Calculated properties

With rev-vdW-DF2, we obtain for HfOs in Pm-3m (-1% biaxial strain in the (111) plane) a minimum optical phonon frequency ω_min at the Γ point (imaginary modes negative) of 154.0 cm-1. With GGA-PBE, we obtain for ZnSnO3 (zinc metastannate) in Pnma, no. 62 a total energy with respect to the P2/c structure of -97.12 meV atom⁻¹. Calculations on ordered HTa0.5Nb0.5O3 in R-3, no. 148 with WC yield an average electron effective mass of 0.53 m_0. Measurements on HgTe (F-43m) find a volume of 33.70 Å³/atom (diffraction). Calculations on HgTe (mercuric telluride) in P3_221, no. 154 with PET-OMat-S (machine-learned potential) yield a V/N of 33.8 Å^3/atom. Calculations on GeBr4 in P21/c (+4.5% biaxial strain in the (001) plane, other dimensions held) with CHGNet 0.3.0+D3(BJ) (machine-learned potential) yield a total energy per atom referenced to zero strain of 6.132 meV atom⁻¹ and an average in-plane stress (tensile positive) of 0.507 GPa. Calculations on RuIrNiCu in Pmm2, no. 25 (under uniaxial strain of -1.5% in the [100] direction) with GGA-PBE (remark: doubtful) yield a mean lateral strain ε_lat of 0.422 %. Calculations on NaZnAs in P4/nmm with GGA-PBEsol yield an elastic constant C33 of 66.64 GPa, an elastic constant C44 of 21.44 GPa, a Hill-averaged Poisson ratio of 0.266, a vL (polycrystal) of 4.026 km/s, a polycrystalline transverse sound velocity of 2.275 km/s and an elastic Debye temperature θD of 277.5 K. With GGA-PBE, we obtain for Li2O (lithia) in Pn-3m, no. 224 (remark: doubtful: the cell is unstable against strain in DFT) an elastic constant C11 of 45.34 GPa, an elastic constant C12 of 51.50 GPa and an elastic constant C44 of 36.13 GPa. Calculations on In2GaAl2As5 in R3m (-3% biaxial strain in the (11-20) plane) with GGA-PBEsol yield a total energy per atom referenced to zero strain of 18.43 meV atom⁻¹ and an average in-plane stress (tensile positive) of -3.956 GPa. Calculations on pseudobrookite-type magnesium dititanate (+3% biaxial strain in (001), no Poisson relaxation) with GGA-PBE yield a total energy per atom referenced to zero strain of 24.66 meV atom⁻¹ and an average in-plane stress (tensile positive) of 10.88 GPa. When AgInTe2 (I-42d) is measured, the Debye temperature is 155.9 K (extrapolated to 0 K). When AgInTe2 (diamond-like, I-42d) is measured, the longitudinal speed of sound is 3.159 km/s (ceramic, ultrasonic resonance interference) and the transverse speed of sound is 1.516 km/s (ceramic, ultrasonic resonance interference). With r²SCAN, we obtain for AgInTe2 (silver indium telluride) in P4/mmm, no. 123 a vL (polycrystal) of 3.493 km/s, a polycrystalline transverse sound velocity of 1.830 km/s and an elastic Debye temperature θD of 202.5 K. Calculations on CrFeCoZn in F-43m with GGA-PBEsol yield an E_f of 0.25 eV atom⁻¹. Calculations on TiTa in Cmmm, no. 65 (biaxially strained by +0.5% in the (010) plane) with DFT-LDA yield a calculated E_gap of 0.00 eV. Calculations on MnZnO2 in P3m1, no. 156 (under uniaxial strain of +0.8% in the [1-100] direction) with GGA-PBEsol (remark: not the ground state) yield a net magnetization of 1.24 μ_B/atom. With GGA-PBE, we obtain for CoPdGe2 in P2_1, no. 4 (remark: doubtful: it includes the strain energy of another functional's geometry) an E_f of -0.18 eV atom⁻¹. Calculations on Sr2FeGaF9 in P2_1, no. 4 with PBE+U yield a V/N of 14.6 Å^3/atom. With HSE, we obtain for ordered Na0.5Li0.5SbSe2 in Pmm2, no. 25 (under uniaxial strain of +2% in the [001] direction) a calculated E_gap of 0.49 eV. Experimentally, unstrained GaP (F-43m) has a volume of 20.24 Å³/atom (diffraction). With GFN1-xTB (tight binding), we obtain for GaP (gallium(III) phosphide) (biaxially strained by +2.4% in the (001) plane) a V/N of 23.1 Å^3/atom. With MACE-MPA-0 (machine-learned potential), we obtain for GaSn11 in Cm, no. 8 an isotropic shear modulus μ (Hill approximation) of 9.95 GPa, a Young's modulus (Voigt–Reuss–Hill average) of 27.80 GPa, a Hill-averaged Poisson ratio of 0.396, a vL (polycrystal) of 2.902 km/s, a polycrystalline transverse sound velocity of 1.203 km/s and an elastic Debye temperature θD of 134.0 K. Calculations on TiTaMoSi6 in P2 with r²SCAN yield a V/N of 13.9 Å^3/atom. In the lab, ZrO2 (monoclinic, P21/c) shows a smallest direct gap of 5.3 eV (electron energy loss spectroscopy). With HSE06@PBE, we obtain for c-zirconium dioxide a calculated lowest direct bandgap of 5.776 eV. Calculations on Si2CGe in P-4m2 (-1% biaxial strain in the (001) plane) with GGA-PBE yield a V/N of 15.2 Å^3/atom. Calculations on CuSbCl4 in C2/m, no. 12 with PBEsol0 yield a calculated E_gap of 2.76 eV. Calculations on Na2RuO3 in C2/m, no. 12 with DFT-LDA (remark: doubtful) yield an E_f of -1.70 eV atom⁻¹.